Calculated properties

| compound | symmetry | functional | result | lab value |
|---|---|---|---|---|
| CdCrO4 | C2/m | r2SCAN | linear pressure coefficient of E_g -11.2 meV/GPa; calculated V(dE_g/dV) 0.98 eV; calculated a_V (lowest direct gap) 0.50 eV; K 87.6 GPa | - |
| Fe2V3Sb(PO4)6 | #1 | r²SCAN+U | linear pressure coefficient of E_g 0.7 meV/GPa; calculated V(dE_g/dV) -0.10 eV; calculated a_V (lowest direct gap) -0.10 eV; d(log moment)/d(log volume) 0.07; K 140 GPa | - |
| Ge3Si13 | #1 | r2SCAN | linear pressure coefficient of E_g -17.5 meV/GPa; calculated V(dE_g/dV) 1.62 eV; calculated a_V (lowest direct gap) 1.71 eV; K 92.4 GPa | - |
| C8H8Br4 | #14 | r²SCAN+rVV10 | linear pressure coefficient of E_g -30.7 meV/GPa; calculated V(dE_g/dV) 0.39 eV; calculated a_V (lowest direct gap) 0.23 eV; K 12.6 GPa | - |
| Sr2MgBiP | #36 | r²SCAN+rVV10 | linear pressure coefficient of E_g -48.4 meV/GPa; calculated V(dE_g/dV) 1.88 eV; calculated a_V (lowest direct gap) 1.37 eV; K 38.8 GPa | - |
| Zn2As2O7 | #15 | r2SCAN | linear pressure coefficient of E_g 25.4 meV/GPa; calculated V(dE_g/dV) -2.06 eV; calculated a_V (lowest direct gap) -2.86 eV; K 81.4 GPa | - |
| MnPSe3 | #148 | r²SCAN+rVV10 | linear pressure coefficient of E_g -75.8 meV/GPa; calculated V(dE_g/dV) 1.81 eV; calculated a_V (lowest direct gap) 1.37 eV; d(log moment)/d(log volume) 0.08; K 23.9 GPa | bulk modulus 35 GPa (powder, high-pressure XRD equation of state) |
| C13H22N2O | #2 | r²SCAN+rVV10 | linear pressure coefficient of E_g 11.5 meV/GPa; calculated V(dE_g/dV) -0.13 eV; calculated a_V (lowest direct gap) -0.30 eV; K 11.4 GPa | - |
| PbO2 | #12 | r2SCAN | linear pressure coefficient of E_g 39.0 meV/GPa; calculated V(dE_g/dV) -1.59 eV; calculated a_V (lowest direct gap) 1.17 eV; K 40.7 GPa | PbO2 (rutile type, P42/mnm): bulk modulus 175 GPa |
| BaH2TeO2F4 | #31 | r2SCAN | linear pressure coefficient of E_g -19.7 meV/GPa; calculated V(dE_g/dV) 0.76 eV; K 38.4 GPa | - |
| TiP3O9 | #9 | r²SCAN+U | linear pressure coefficient of E_g 10.7 meV/GPa; calculated V(dE_g/dV) -0.53 eV; calculated a_V (lowest direct gap) -0.43 eV; d(log moment)/d(log volume) 0.05; K 49.9 GPa | - |
| SrHCl | #129 | r2SCAN | linear pressure coefficient of E_g -3.2 meV/GPa; calculated V(dE_g/dV) 0.14 eV; calculated a_V (lowest direct gap) -0.05 eV; K 42.4 GPa | - |